Calculated properties

Within r2SCAN meta-GGA, Cd<sub>5</sub>STe<sub>4</sub> (R3m) (remark: without LO-TO splitting) is found to have a highest zone-center phonon of 267 cm⁻¹. WPtCu (P-6m2) (on the lattice of NbPtCu) was studied in HSE06 hybrid DFT, where its theoretical band gap equals 0.00 eV. Within r2SCAN meta-GGA, Y6Al2N (Fm-3m) is found to have a density of 4.511 g/cm³, a mean distance to the nearest neighbour of 2.583 Å, a lattice constant a of 9.603 Å and a mean distance from the N site to its 6 nearest neighbours of 2.351 Å. Ti2PtCuIn2 (P-6m2) was studied in r2SCAN meta-GGA, where its density of states within about 0.2 eV of the Fermi level equals 0.748 states/eV per atom, its Drude plasma energy (mean over directions) equals 4.282 eV, its Drude plasma energy (in the basal plane) equals 2.820 eV, its Drude plasma energy (along c) equals 6.252 eV, its resistivity times mean free path, ρλ (mean over directions) equals 10.79 10⁻¹⁶ Ω m² and its resistivity times mean free path, ρλ (in the basal plane) equals 22.80 10⁻¹⁶ Ω m². When BAs (zincblende, F-43m) is measured, the thermal conductivity is 1000 W/(m K) (single crystal, grown by CVT with NH4I). When unstrained BAs (F-43m) is measured, the thermal conductivity is 1160 W/(m K) (295 K, time-domain thermoreflectance). When unstrained BAs (zincblende, F-43m) is measured, the thermal conductivity is 11.4 W/(cm K). Within r2SCAN meta-GGA, zincblende boron arsenide (ε_[001] = +2%, uniaxial) is found to have a lowest optical phonon at the zone centre (negative if imaginary) of 688.2 cm⁻¹, a mean lattice thermal conductivity at 300 K of 1336 W/(m K), a lattice thermal conductivity across the c axis at 300 K of 1329 W/(m K), a lattice thermal conductivity along the c axis at 300 K of 1349 W/(m K) and a mean lattice thermal conductivity at 300 K with a single isotope of each element of 1562 W/(m K). Co<sub>2</sub>Ni<sub>4</sub>Pt<sub>3</sub> (C2/m) was studied in r²SCAN+rVV10, where its density of states within about 0.4 eV of the Fermi level equals 0.877 states/eV per atom, its spin polarisation near the Fermi level equals -64.93 %, its largest spin moment on one atom equals 2.140 μB and its energy of mixing from Ni2Pt and Co2Pt in the P-3m1 structure equals -17.28 meV/atom. CGeSi<sub>10</sub> (P3m1) (under biaxial strain of -2% in the (0001) plane) was studied in DFT-LDA, where its energy relative to the unstrained cell equals 10.40 meV/atom and its mean in-plane stress, positive in tension equals -4.631 GPa. FNdTe (Cmme) was studied in SevenNet-0 (machine-learned potential), where its volume equals 22.7 Å³ per atom. Within r2SCAN meta-GGA, GaY4N5 (Imm2) is found to have a formation energy of -1.38 eV per atom. Within r2SCAN meta-GGA, MgPt<sub>2</sub>Ti<sub>2</sub> (Immm) (at the lattice parameters of MgSc<sub>2</sub>Pt<sub>2</sub>) is found to have a magnetic moment of 0.39 μB per atom. Mg<sub>2</sub>O<sub>5</sub>Zn<sub>3</sub> (I-4m2) (-3% biaxial (001) strain at constant perpendicular cell length) was studied in r2SCAN meta-GGA, where its mean distance to the nearest neighbour equals 1.930 Å, its shortest distance from Zn to its first shell of neighbours equals 1.939 Å and its longest distance from Zn to its first shell of neighbours equals 1.943 Å. ScGe<sub>2</sub> (scandium digermanide) (Cmcm) (under biaxial strain of -1% in the (001) plane) was studied in r2SCAN meta-GGA (remark: without LO-TO splitting), where its highest zone-center phonon equals 276 cm⁻¹. As measured, AgGaS2 (I-42d) has a volume of 21.15 Å³/atom (diffraction). Within r²SCAN+D3(BJ), AgGaS<sub>2</sub> (silver thiogallate) (R3m) is found to have a volume of 18.7 Å³ per atom. Within DFT (PBEsol), Ag<sub>2</sub>Se<sub>4</sub>SiZn (Pmn2<sub>1</sub>) is found to have a shear modulus (Hill average) of 18.19 GPa, a Young's modulus (Hill average) of 49.45 GPa, a highest zone-centre vibration of the computed cell of 419.1 cm⁻¹, a Poisson's ratio (Hill average) of 0.359, a longitudinal speed of sound in a polycrystal of 3.869 km/s and a transverse speed of sound in a polycrystal of 1.813 km/s. Within PET-OMAD-S (machine-learned potential), RuRh2Al3 (P4/mmm) is found to have a volume of 13.1 Å³ per atom. Within r2SCAN meta-GGA, Mg<sub>4</sub>N<sub>6</sub>NbTa (Cm) (7.5 GPa) is found to have a static dielectric constant of 27.2. Within r2SCAN meta-GGA, B<sub>4</sub>CoFe<sub>4</sub>Ni (C2/m) is found to have a density of states within about 0.4 eV of the Fermi level of 0.577 states/eV per atom, a spin polarisation near the Fermi level of -42.26 %, a highest zone-centre vibration of the computed cell of 801.5 cm⁻¹ and a largest spin moment on one atom of 2.412 μB. Within DFT (PBEsol), Ba4SeS5 (Cm) is found to have a volume of 28.6 Å³ per atom. Within evGW0@r²SCAN, InKSe<sub>4</sub>Zn<sub>2</sub> (I222) is found to have a theoretical smallest direct gap of 3.006 eV. Within RPA@r²SCAN, AgMoRu (I4mm) is found to have a formation energy of 0.36 eV per atom. Within r2SCAN meta-GGA, BCNa (P6<sub>3</sub>/mmc) (under biaxial strain of -3% in the (0001) plane) is found to have a theoretical band gap of 0.86 eV. Within AM05, Ag<sub>2</sub>LaSi<sub>2</sub> (Fmmm) is found to have a density of states within about 0.4 eV of the Fermi level of 0.275 states/eV per atom. Within HSE06 hybrid DFT, ZrS2 (Pbca) is found to have a theoretical smallest direct gap of 1.853 eV. CsCl2 (I4/mmm) was studied in AM05, where its static dielectric constant equals 10.3.